First-principles data

NbSe$_2$F (space group Amm2) was studied in SevenNet-0 (machine-learned potential), where its lowest zone-center optical phonon frequency (negative if imaginary) equals -48.74 cm^-1.
Within PET-OMat-S (machine-learned potential), zinc tin trioxide (space group C2/m) ((100) in-plane biaxial strain of +0.8%) is found to have a volume per atom of 12.9 A^3/atom.
γ-TiCu (space group P4/nmm) was studied in DFT (PBEsol) (remark: doubtful: it includes the strain energy of another functional's geometry), where its energy relative to the CuPt-type phase equals -255.9 meV atom⁻¹.
TaNbO4 (space group Cmmm) was studied in DFT (PBE), where its E$_{form}$ equals -2.56 eV atom⁻¹.
Eu$_5$Nb$_4$O$_{15}$ (space group P$\bar{3}$m1) was studied in PBE+U, where its E$_{form}$ equals -3.25 eV atom⁻¹.
Sc$_2$InGaO$_6$ (space group R3) was studied in HSEsol, where its calculated E$_g$ (direct) equals 5.024 eV.
CsNiGaF$_6$ (space group Imma) was studied in r2SCAN meta-GGA, where its maximum site-projected spin moment equals 1.770 μ_B.
Ag$_6$InSn (space group P4/mmm) was studied in DFT (PBEsol), where its volume per atom equals 18.0 A^3/atom.
zinc-blende ZnSe (space group F-43m) (-2% uniaxial strain along [111]) was studied in DFT (PBEsol) (remark: without LO-TO splitting), where its highest Γ-point phonon frequency equals 215 cm^-1. Experimentally, unstrained ZnSe (zinc blende, F-43m) has a highest zone-centre phonon of 205 cm⁻¹ (powder, 300 K, Raman scattering).
Ti$_3$Ta$_3$C$_4$Si$_2$ (space group P3m1) was studied in AM05 (remark: doubtful: it includes the strain energy of another functional's geometry), where its E$_{form}$ equals -0.81 eV atom⁻¹.
Within GFN1-xTB (tight binding), ordered W$_{0.5}$Mo$_{0.5}$S$_2$ (space group R3m) ((0001) in-plane biaxial strain of +0.75%) (remark: doubtful: it relaxed to a cell whose proportions differ from the given one's by over 8%) is found to have a direction-averaged hole mass m$_h$ (harmonic mean) of 0.634 m_0, a strain energy E$_s$ of 1.272 meV atom⁻¹ and an average in-plane stress (σ$_{xx}$ + σ$_{yy}$)/2 (tensile > 0) of 1.580 GPa.
WMoS2Te2 (space group P-6m2) was studied in rev-vdW-DF2, where its lowest zone-center optical phonon frequency (negative if imaginary) equals 19.12 cm^-1.
Within r2SCAN meta-GGA, wurtzite magnesium selenide is found to have an elastic stiffness coefficient c$_{33}$ of 76.93 GPa, an elastic stiffness coefficient c$_{44}$ of 16.25 GPa, a polycrystalline Poisson's ratio ν (Hill average) of 0.345, a polycrystalline longitudinal sound velocity of 4.743 km/s, a transverse acoustic velocity v$_T$ in polycrystalline form of 2.309 km/s and a Debye temperature derived from elastic moduli of 260.1 K.
Within r2SCAN meta-GGA, ordered W$_{0.375}$Mo$_{0.625}$N (space group P$\bar{3}$m1) (pressure: 12 GPa) is found to have a volume per atom of 9.8 A^3/atom.
Within PET-OMAD-S (machine-learned potential), Bi$_2$TaNbO$_8$ (space group Pm) (uniaxial strain ∥ [100]: +3%) is found to have a volume per atom of 14.2 A^3/atom.
Within r2SCAN meta-GGA, HfTiV2O8 (space group Cm) (remark: doubtful) is found to have an electron band mass of 3.46 m_0.
Within vdW-DF-cx, BaSn3O4 (space group Cm) is found to have a volume per atom of 17.9 A^3/atom.
Ca$_2$ZrSnO$_6$ (space group Amm2) was studied in LAK, where its electron band mass equals 0.43 m_0.
Within SevenNet-0 (machine-learned potential), Ca$_2$TiNbO$_6$ (space group P4/mmm) is found to have a volume per atom of 12.6 A^3/atom.
Hf$_3$V$_6$W$_4$As (space group P6$_3$/mmc) was studied in DFT (PBE), where its E$_{form}$ equals 0.04 eV atom⁻¹.
zirconium(IV) telluride (space group P$\bar{3}$m1) (+2.25% biaxial (0001) strain at constant perpendicular cell length) was studied in optB88-vdW, where its DOS near E$_F$ (about ±0.2 eV) equals 0.250 states/eV per atom, its Fermi-surface average of v$_F$ equals 3.528 10⁵ m/s, its strain energy E$_s$ equals 9.744 meV atom⁻¹ and its average in-plane stress (σ$_{xx}$ + σ$_{yy}$)/2 (tensile > 0) equals 2.059 GPa.
Within PBE+U, HgMn$_6$VO$_{12}$ (space group P$\bar{1}$) is found to have a volume per atom of 10.8 A^3/atom.
Co3PtSi8 (space group Cmmm) was studied in DFT (PBE), where its calculated E$_g$ equals 0.00 eV.
Within r²SCAN+D3(BJ), AsI3 (space group R-3) (remark: doubtful) is found to have a direction-averaged hole mass m$_h$ (harmonic mean) of 1.331 m_0.
Within DFT (PBE), calcium carbodiimide (space group R$\bar{3}$m) is found to have a direction-averaged hole mass m$_h$ (harmonic mean) of 0.874 m_0.
Within PET-OMAD-S (machine-learned potential), rhodium monotelluride (space group F$\bar{4}$3m) is found to have a volume per atom of 25.2 A^3/atom. Experimentally, RhTe (P63/mmc) has a volume of 19.51 Å³/atom (diffraction).
Within rev-vdW-DF2, a sheet of V3SSe2Te3 is found to have a magnetic moment of 0.28 Bohr magnetons per atom.
HfNi$_2$Si$_2$ (space group I4/mmm) was studied in DFT (PBEsol), where its volume per atom equals 13.2 A^3/atom.
Bi (space group Im-3m) was studied in LAK (remark: doubtful: it includes the strain energy of another functional's geometry), where its energy per atom referenced to the C2/m structure equals 184.9 meV atom⁻¹.
Within DFT (PBEsol), ordered Na$_{0.5}$Li$_{0.5}$S (space group P$\bar{3}$m1) is found to have a direction-averaged hole mass m$_h$ (harmonic mean) of 1.446 m_0 and a relative energy E$_{rel}$ (reference: P63/mmc ordering) of 31.26 meV atom⁻¹.
Ti$_3$Co$_3$GeSi$_2$ (space group P$\bar{6}$2m) ((0001) in-plane biaxial strain of +1.6%) was studied in optB86b-vdW, where its calculated E$_g$ equals 0.00 eV.
Within LAK, SnSeTe (space group P6$_3$mc) (pressure: 1 GPa) is found to have a DOS near E$_F$ (about ±0.2 eV) of 0.498 states/eV per atom.